[GW (G0W0 from r2SCAN)] OsAsSe in P21/c, start: r²SCAN: calculated bandgap = 1.32 eV
[HSE06, as a correction to r2SCAN+rVV10] wolframite-type iron tungstate, (010) surface: ionisation energy calculated with HSE06 = 5.37 eV, EA (HSE06, most stable surface) = 3.36 eV
[G0W0 from r2SCAN] silver sulfide in Cmcm, start: r²SCAN: minimum direct gap from r²SCAN-based G₀W₀ = 1.96 eV, G₀W₀/r²SCAN gap difference Eg(direct) − Eg(fundamental) = 0.02 eV; vs observed: Ag2S (monoclinic phase I (distorted anti-PbCl2 type), P21/c): band gap = 0.9 eV (synchrotron IR transmission)
[r2SCAN meta-GGA] In3AsS3 in Cm, (010) surface (remark: perhaps lowered by a distortion): surface energy σ = 0.53 J/m^2
[r2SCAN meta-GGA] YPt5Si in P4/mmm, (113) surface: surface energy σ = 1.82 J/m^2
[r2SCAN meta-GGA] AlSiSe3 in P-31m, (0001) surface: IP = 6.21 eV
[r2SCAN meta-GGA] FeCuGa in P4/nmm: density = 8.43 g/cm3, energy relative to the most stable decomposition products = 50 meV/atom, energy of cohesion = 3.87 eV/atom, DOS at the Fermi level = 0.35 per eV per atom
[r2SCAN meta-GGA] TbCoC in P42/mmc, (001) surface: surface energy σ = 1.93 J/m^2
[r2SCAN+rVV10] CaCd11Zn4Se16 in I-42m: total magnetic moment per atom = 0.00 μB per atom
[r2SCAN+rVV10] CdInPSe in R3m, (11-20) surface: surface energy σ = 0.65 J/m^2
[r2SCAN+rVV10] K2HgSnSe4 in I-42m, (110) surface (remark: may be polar): surface energy σ = 0.83 J/m^2
[r2SCAN meta-GGA] Zr3N in R-3c: formation energy per atom = -1.02 eV/atom
[GGA-PBEsol] Hf2SnC MAX phase in P63/mmc, (10-11) surface: surface energy σ = 2.00 J/m^2
[r2SCAN meta-GGA] HgGaAlS4 in I-4: total magnetic moment per atom = 0.00 μB per atom
[r2SCAN meta-GGA] Zr2TaC2 in C2/c, single titanium impurity atom: Ti solution enthalpy = -0.25 eV, enthalpy of dissolution per Ti atom at saturation = 0.04 eV, change in supercell volume due to one Ti atom = -0.7 Å^3
[r2SCAN meta-GGA] Mo2N in P63/mmc, (0001) surface: surface energy σ = 2.55 J/m^2